Within PBE+D3(BJ), WVS2Te2 [P3m1] (+4.5% biaxial strain in the (0001) plane) is found to have a net moment of 0.12 μB/atom.

trigonal Al1 Hf1 N3 Zr1 [P3m1] was studied in DFT-PBEsol, where its density of states within about 0.4 eV of the Fermi level equals 0.178 states/eV per atom.

Within MACE-MPA-0 (machine-learned potential), D03 Fe₃Al is found to have an energy of formation of -0.20 eV/atom. Experiment gives it a formation enthalpy of -78 kJ/mol (assessed experimental data).

Within DFT-HSE06, hexagonal-diamond Ge [P63/mmc] is found to have a calculated smallest direct gap of 0.388 eV.

Within PBE0, tetragonal CsPb₂Cl₅ [I4/mcm] (at 3 GPa) is found to have a calculated band gap of 5.36 eV. As measured, CsPb2Cl5 (tetragonal layered, I4/mcm) at ambient pressure has an optical gap of 4.27 eV (optical absorption).

trigonal Ga2 S2 Se1 [P-3m1] was studied in r²SCAN+D3(BJ), where its density of states within about 0.2 eV of the Fermi level equals 0.282 states/eV per atom.

Within DFT-r2SCAN, monoclinic Al1 Au1 S1 Se1 [Cc] is found to have a volume of 23.1 Å³/atom.

HfZr2TiO8 [P2] (P2 order with 75% unlike pairs) was studied in PBEsol+U, where its energy relative to the C222 order with 100% unlike pairs equals 0.809 meV/atom.

Within DFT-PBE, a sheet of HfTiSe2Te2 (-1% biaxial strain in its plane) is found to have a mean distance to the nearest neighbour of 2.664 Å, a height between the outermost atoms of 3.391 Å, a shortest distance from Se to its first shell of neighbours of 2.570 Å and a longest distance from Se to its first shell of neighbours of 2.638 Å.

monoclinic Ni1 Si8 Ti7 [Pm] (-2.25% biaxial strain in the (001) plane) was studied in DFT-r2SCAN, where its density of states within about 0.4 eV of the Fermi level equals 0.475 states/eV per atom.

Within DFT-PBE, orthorhombic Nb1 O5 V1 [Pmn2₁] (-1% uniaxial strain along [010]) is found to have a calculated band gap of 1.71 eV.

Within DFT-r2SCAN, tetragonal Ge2 Ru2 Th1 [I4/mmm] (+1.6% uniaxial strain along [110]) is found to have a mean transverse strain of -0.404 %.

Within PET-OMat-S (machine-learned potential), tetragonal Co4 F3 Li3 O4 [I4/mmm] (+2% biaxial strain in the (001) plane, other dimensions held) is found to have an energy relative to the unstrained cell of 6.267 meV/atom and a mean in-plane stress, positive in tension of 4.998 GPa.

Within DFT-PBE, rhombohedral Al1 La2 Ni1 O6 [R-3] is found to have an energy of formation of -2.70 eV/atom.

tetragonal O2 Rh1 [I4₁/amd] was studied in DFT-PBEsol (remark: doubtful), where its energy of formation equals -0.72 eV/atom. Experimentally, O2 Rh1 (P42/mnm) has a formation enthalpy of -244.9 kJ/mol, or -0.8462 eV/atom (powder, 298.15 K, solid-state EMF cell).

Within DFT-PBEsol, AlGaPAs [Pmc21] (at 1 GPa) (remark: doubtful) is found to have a mean electronic relative permittivity of 10.20 and a long-wavelength refractive index (mean over directions) of 3.193.

Within DFT-PBEsol, NbN [Fm-3m] (on the lattice of HfN) (remark: without LO-TO splitting) is found to have a top optical phonon of 288 cm-1.

cubic O2 Ti1 [Fd-3m] was studied in SevenNet-0 (machine-learned potential), where its volume equals 24.8 Å³/atom. In experiments on O2 Ti1 (P42/mnm), the volume is 10.41 Å³/atom (diffraction).

monoclinic ordered Si₂.₅Ge₀.₅N₄ [Pm] (-1.6% biaxial strain in the (100) plane) was studied in DFT-PBEsol, where its calculated smallest direct gap equals 4.322 eV.

Within rev-vdW-DF2, trigonal C5 Ge3 Si4 Sn4 [P3m1] (at 6 GPa) is found to have a change in volume of -6.170 %.

Within MACE-MPA-0 (machine-learned potential), MnZnS2 [Cm] is found to have an energy of formation of -0.68 eV/atom.

tetragonal ordered InSb₀.₅P₀.₅ [P-4m2] was studied in DFT-PBE, where its lowest optical phonon at the zone centre (negative if imaginary) equals 48.83 cm⁻¹.

Within MACE-MPA-0 (machine-learned potential), rhombohedral Ga1 In1 O6 Sc2 [R3] (+1.5% biaxial strain in the (0001) plane, other dimensions held) is found to have an energy relative to the unstrained cell of 6.727 meV/atom and a mean in-plane stress, positive in tension of 5.887 GPa.

gamma-SnF₂ [P4₁2₁2] (+2% biaxial strain in the (001) plane, other dimensions held) was studied in PET-OMat-S (machine-learned potential), where its energy relative to the unstrained cell equals 1.298 meV/atom and its mean in-plane stress, positive in tension equals 0.499 GPa.